DFT results

Ti$_2$PdIn in #11 by r²SCAN (remark: metallic, and in good metals electrons carry most of the heat) => B/G 3.46, longitudinal speed of sound 4.80 km s⁻¹, shear-wave speed c$_s$ 2.19 km s⁻¹, Debye velocity 2.47 km s⁻¹, Debye temperature 284 K, theoretical minimum κ$_L$ 0.76 W/(m K)
zinc-blende GaN in F-43m by r²SCAN => B/G 1.75, longitudinal speed of sound 7.53 km s⁻¹, shear-wave speed c$_s$ 4.29 km s⁻¹, Debye velocity 4.77 km s⁻¹, Debye temperature 632 K, theoretical minimum κ$_L$ 1.8 W/(m K); vs measured: GaN (P63mc): transverse speed of sound = 4.44 km/s (from the single-crystal elastic constants), mean speed of sound = 4.939 km/s (single crystal, average of measured single-crystal elastic constants); GaN (wurtzite, P63mc): longitudinal speed of sound = 8 km/s, Debye temperature = 600 K
LiTbP4O12 in C2/c by r²SCAN => B/G 1.59, longitudinal speed of sound 5.58 km s⁻¹, shear-wave speed c$_s$ 3.26 km s⁻¹, Debye velocity 3.62 km s⁻¹, Debye temperature 467 K, theoretical minimum κ$_L$ 1.3 W/(m K)
KHg2(SO3)Cl3 in Cmc21 by r²SCAN+rVV10 => B/G 2.38, longitudinal speed of sound 2.45 km s⁻¹, shear-wave speed c$_s$ 1.27 km s⁻¹, Debye velocity 1.42 km s⁻¹, Debye temperature 153 K, theoretical minimum κ$_L$ 0.36 W/(m K)
Zr5PdBi3 in P63/mcm by r²SCAN (remark: metallic, and in good metals electrons carry most of the heat) => B/G 2.13, longitudinal speed of sound 4.30 km s⁻¹, shear-wave speed c$_s$ 2.31 km s⁻¹, Debye velocity 2.58 km s⁻¹, Debye temperature 273 K, theoretical minimum κ$_L$ 0.63 W/(m K)
Sr2In3Ge2 in C2/m by r²SCAN (remark: metallic, and in good metals electrons carry most of the heat) => B/G 2.09, longitudinal speed of sound 3.41 km s⁻¹, shear-wave speed c$_s$ 1.84 km s⁻¹, Debye velocity 2.06 km s⁻¹, Debye temperature 204 K, theoretical minimum κ$_L$ 0.44 W/(m K)
CaCuP$_2$O$_7$ in #14 by r²SCAN => B/G 1.76, longitudinal speed of sound 6.09 km s⁻¹, shear-wave speed c$_s$ 3.46 km s⁻¹, Debye velocity 3.85 km s⁻¹, Debye temperature 504 K, theoretical minimum κ$_L$ 1.4 W/(m K)
MgMnTeO$_6$ in #149 by r²SCAN+U => B/G 1.74, longitudinal speed of sound 6.80 km s⁻¹, shear-wave speed c$_s$ 3.88 km s⁻¹, Debye velocity 4.31 km s⁻¹, Debye temperature 581 K, theoretical minimum κ$_L$ 1.7 W/(m K)
LuMnO$_3$ in #185 by r²SCAN+U => B/G 2.19, longitudinal speed of sound 6.04 km s⁻¹, shear-wave speed c$_s$ 3.22 km s⁻¹, Debye velocity 3.60 km s⁻¹, Debye temperature 469 K, theoretical minimum κ$_L$ 1.3 W/(m K)
In2TeO6 in Pnnm by r²SCAN => B/G 2.37, longitudinal speed of sound 5.49 km s⁻¹, shear-wave speed c$_s$ 2.85 km s⁻¹, Debye velocity 3.19 km s⁻¹, Debye temperature 400 K, theoretical minimum κ$_L$ 1.1 W/(m K)
Rh$_4$InSb$_3$ in #6 by r²SCAN (remark: metallic, and in good metals electrons carry most of the heat) => B/G 2.19, longitudinal speed of sound 4.76 km s⁻¹, shear-wave speed c$_s$ 2.54 km s⁻¹, Debye velocity 2.83 km s⁻¹, Debye temperature 319 K, theoretical minimum κ$_L$ 0.78 W/(m K)
Fr$_2$AgInF$_6$ in #225 by r²SCAN => B/G 3.42, longitudinal speed of sound 3.10 km s⁻¹, shear-wave speed c$_s$ 1.42 km s⁻¹, Debye velocity 1.60 km s⁻¹, Debye temperature 179 K, theoretical minimum κ$_L$ 0.46 W/(m K)
ZrPdSn in F-43m by r²SCAN => B/G 2.09, longitudinal speed of sound 5.09 km s⁻¹, shear-wave speed c$_s$ 2.75 km s⁻¹, Debye velocity 3.07 km s⁻¹, Debye temperature 329 K, theoretical minimum κ$_L$ 0.76 W/(m K)
AgCrSnS$_4$ in #74 by r²SCAN => B/G 2.54, longitudinal speed of sound 5.06 km s⁻¹, shear-wave speed c$_s$ 2.57 km s⁻¹, Debye velocity 2.88 km s⁻¹, Debye temperature 313 K, theoretical minimum κ$_L$ 0.76 W/(m K)
Hf$_3$Ir$_2$CuAl$_3$ in #189 by r²SCAN (remark: metallic, and in good metals electrons carry most of the heat) => B/G 2.08, longitudinal speed of sound 4.87 km s⁻¹, shear-wave speed c$_s$ 2.63 km s⁻¹, Debye velocity 2.94 km s⁻¹, Debye temperature 342 K, theoretical minimum κ$_L$ 0.86 W/(m K)
NbV$_2$O$_6$ in #1 by r²SCAN+U => B/G 2.06, longitudinal speed of sound 7.25 km s⁻¹, shear-wave speed c$_s$ 3.93 km s⁻¹, Debye velocity 4.39 km s⁻¹, Debye temperature 580 K, theoretical minimum κ$_L$ 1.7 W/(m K)
Sc$_2$TaFe in #44 by r²SCAN (remark: metallic, and in good metals electrons carry most of the heat) => B/G 1.57, longitudinal speed of sound 4.78 km s⁻¹, shear-wave speed c$_s$ 2.80 km s⁻¹, Debye velocity 3.11 km s⁻¹, Debye temperature 350 K, theoretical minimum κ$_L$ 0.83 W/(m K)
Pr$_3$InO in #221 by r²SCAN (remark: metallic, and in good metals electrons carry most of the heat) => B/G 1.71, longitudinal speed of sound 4.34 km s⁻¹, shear-wave speed c$_s$ 2.49 km s⁻¹, Debye velocity 2.76 km s⁻¹, Debye temperature 280 K, theoretical minimum κ$_L$ 0.60 W/(m K)
Y$_3$AuSe$_2$ in #71 by r²SCAN+rVV10 (remark: metallic, and in good metals electrons carry most of the heat) => B/G 1.99, longitudinal speed of sound 4.29 km s⁻¹, shear-wave speed c$_s$ 2.35 km s⁻¹, Debye velocity 2.62 km s⁻¹, Debye temperature 269 K, theoretical minimum κ$_L$ 0.59 W/(m K)
BaMn$_2$FeSi$_2$O$_9$ in #5 by r²SCAN+U => B/G 2.40, longitudinal speed of sound 6.27 km s⁻¹, shear-wave speed c$_s$ 3.25 km s⁻¹, Debye velocity 3.63 km s⁻¹, Debye temperature 465 K, theoretical minimum κ$_L$ 1.3 W/(m K)
antiperovskite Sc3InC in Pm-3m by r²SCAN (remark: metallic, and in good metals electrons carry most of the heat) => B/G 1.17, longitudinal speed of sound 6.94 km s⁻¹, shear-wave speed c$_s$ 4.39 km s⁻¹, Debye velocity 4.83 km s⁻¹, Debye temperature 541 K, theoretical minimum κ$_L$ 1.2 W/(m K)
Pd$_6$Si$_5$ in #11 by r²SCAN (remark: metallic, and in good metals electrons carry most of the heat) => B/G 2.78, longitudinal speed of sound 5.48 km s⁻¹, shear-wave speed c$_s$ 2.70 km s⁻¹, Debye velocity 3.03 km s⁻¹, Debye temperature 366 K, theoretical minimum κ$_L$ 1.0 W/(m K)
SrY$_2$Ag$_3$ in #123 by r²SCAN (remark: metallic, and in good metals electrons carry most of the heat) => B/G 2.47, longitudinal speed of sound 3.62 km s⁻¹, shear-wave speed c$_s$ 1.86 km s⁻¹, Debye velocity 2.08 km s⁻¹, Debye temperature 210 K, theoretical minimum κ$_L$ 0.47 W/(m K)
AgMn$_2$InSe$_4$ in #121 by r²SCAN+rVV10 => B/G 4.15, longitudinal speed of sound 3.71 km s⁻¹, shear-wave speed c$_s$ 1.59 km s⁻¹, Debye velocity 1.79 km s⁻¹, Debye temperature 180 K, theoretical minimum κ$_L$ 0.44 W/(m K)